Simulation summary

Task: estimate the GGA-PBE result for tetragonal InGaAl2Sb4 (P-4m2) (-2% uniaxial strain along [110]).
Answer: lattice parameter a 4.445 angstrom, unit cell dimension c 12.72 angstrom, density ρ 4.795 g/cm3, mean nearest-neighbor separation 2.716 angstrom, minimum first-shell distance around Ga 2.704 angstrom and d_max from Ga to its first coordination shell 2.704 angstrom

Q: What does GGA-PBEsol give for SnSi5C3Ge3 (P3m1)?
A: The lattice parameter a is 3.071 angstrom, the unit cell dimension c is 22.11 angstrom, the density ρ is 4.718 g/cm3 and the mean nearest-neighbor separation is 2.216 angstrom.

Q: What does GGA-PBEsol give for monoclinic Cu3Al2 (C2/m) (+0.5% biaxial strain in the (001) plane)?
A: The lattice parameter a is 8.671 angstrom, the lattice parameter b is 2.921 angstrom, the unit cell dimension c is 6.337 angstrom, the density ρ is 6.372 g/cm3, the mean nearest-neighbor separation is 2.528 angstrom and the minimum first-shell distance around Cu is 2.528 angstrom.
In the lab, unstrained Cu3Al2 (δ) shows a density of 6.25 g/cm³.

Task: estimate the GGA-PBEsol result for a sheet of WReS4.
Answer: lattice parameter a 3.096 angstrom, lattice parameter b 5.455 angstrom, mean nearest-neighbor separation 2.382 angstrom, distance between the outermost atomic planes 3.294 angstrom, minimum first-shell distance around W 2.395 angstrom and d_max from W to its first coordination shell 2.440 angstrom

Task: estimate the GGA-PBE result for trigonal Sn5SiGe6 (P31m).
Answer: lattice parameter a 7.461 angstrom, unit cell dimension c 7.075 angstrom, density ρ 5.147 g/cm3, mean nearest-neighbor separation 2.576 angstrom, minimum first-shell distance around Sn 2.657 angstrom and d_max from Sn to its first coordination shell 2.716 angstrom

Q: What does GGA-PBEsol give for tetragonal BaSrMo2O6 (P4/mmm)?
A: The lattice parameter a is 3.988 angstrom, the unit cell dimension c is 7.972 angstrom, the density ρ is 6.716 g/cm3, the mean nearest-neighbor separation is 2.149 angstrom, the minimum first-shell distance around O is 1.963 angstrom and the d_max from O to its first coordination shell is 2.023 angstrom.

Q: What does GGA-PBEsol give for AgCrS2 (R3m) (-3% biaxial strain in the (0001) plane)?
A: The lattice parameter a is 3.371 angstrom, the unit cell dimension c is 20.48 angstrom, the density ρ is 5.537 g/cm3, the mean nearest-neighbor separation is 2.355 angstrom, the minimum first-shell distance around S is 2.328 angstrom and the d_max from S to its first coordination shell is 2.647 angstrom.
As measured, unstrained AgCrS2 (rhombohedral, R3m) has a = 3.498, c = 20.537 Å (300 K, hexagonal setting, neutron powder diffraction).

Task: estimate the GGA-PBE result for Mn3Co2Ni (P4/mmm) (+0.8% biaxial strain in the (001) plane).
Answer: lattice parameter a 2.906 angstrom, unit cell dimension c 8.552 angstrom, density ρ 7.847 g/cm3, mean nearest-neighbor separation 2.495 angstrom, minimum first-shell distance around Ni 2.523 angstrom and d_max from Ni to its first coordination shell 2.523 angstrom

Q: What does GGA-PBEsol give for orthorhombic HfTa3 (Cmmm) (-1.5% uniaxial strain along [001])?
A: The lattice parameter a is 3.330 angstrom, the lattice parameter b is 4.739 angstrom, the unit cell dimension c is 9.323 angstrom, the density ρ is 16.28 g/cm3, the mean nearest-neighbor separation is 2.812 angstrom and the minimum first-shell distance around Ta is 2.784 angstrom.

Q: What does GGA-PBE give for monoclinic Cd4S3Se (Cm) (at 2 GPa)?
A: The lattice parameter a is 15.48 angstrom, the lattice parameter b is 4.196 angstrom, the unit cell dimension c is 7.264 angstrom, the density ρ is 4.978 g/cm3, the mean nearest-neighbor separation is 2.553 angstrom and the minimum first-shell distance around Se is 2.622 angstrom.

Q: What does GGA-PBEsol give for hexagonal InNbC2 (P63mc)?
A: The lattice parameter a is 3.562 angstrom, the unit cell dimension c is 10.96 angstrom, the density ρ is 6.387 g/cm3, the mean nearest-neighbor separation is 2.050 angstrom, the minimum first-shell distance around In is 2.187 angstrom and the d_max from In to its first coordination shell is 2.296 angstrom.

Q: What does GGA-PBE give for MgCdZn2O4 (Cm)?
A: The lattice parameter a is 12.27 angstrom, the lattice parameter b is 3.372 angstrom, the unit cell dimension c is 5.837 angstrom, the density ρ is 5.145 g/cm3, the mean nearest-neighbor separation is 2.020 angstrom and the conventional-cell β is 117.6 degrees.

Q: What does GGA-PBEsol give for monoclinic HfTi3O8 (C2/m) (+1.5% biaxial strain in the (100) plane)?
A: The lattice parameter a is 9.093 angstrom, the lattice parameter b is 6.119 angstrom, the unit cell dimension c is 4.723 angstrom, the density ρ is 5.688 g/cm3, the mean nearest-neighbor separation is 1.971 angstrom and the minimum first-shell distance around Ti is 1.950 angstrom.

Task: estimate the GGA-PBE result for rhombohedral YSc2In2N5 (R3m) (+0.75% uniaxial strain along [1-100]).
Answer: lattice parameter a 3.334 angstrom, unit cell dimension c 40.12 angstrom, density ρ 6.200 g/cm3, mean nearest-neighbor separation 2.318 angstrom, minimum first-shell distance around Y 2.372 angstrom and d_max from Y to its first coordination shell 2.398 angstrom

Task: estimate the GGA-PBEsol result for orthorhombic Ba2SrTi3O9 (Cmmm) (at 20 GPa).
Answer: lattice parameter a 5.427 angstrom, lattice parameter b 16.26 angstrom, unit cell dimension c 3.833 angstrom, density ρ 6.384 g/cm3, mean nearest-neighbor separation 2.069 angstrom and minimum first-shell distance around Ti 1.905 angstrom

Q: What does PBE+D3(BJ) give for hexagonal MoWS4 (P-6m2)?
A: The lattice parameter a is 3.152 angstrom, the unit cell dimension c is 12.12 angstrom, the density ρ is 6.500 g/cm3, the mean nearest-neighbor separation is 2.404 angstrom, the minimum first-shell distance around W is 2.407 angstrom and the d_max from W to its first coordination shell is 2.407 angstrom.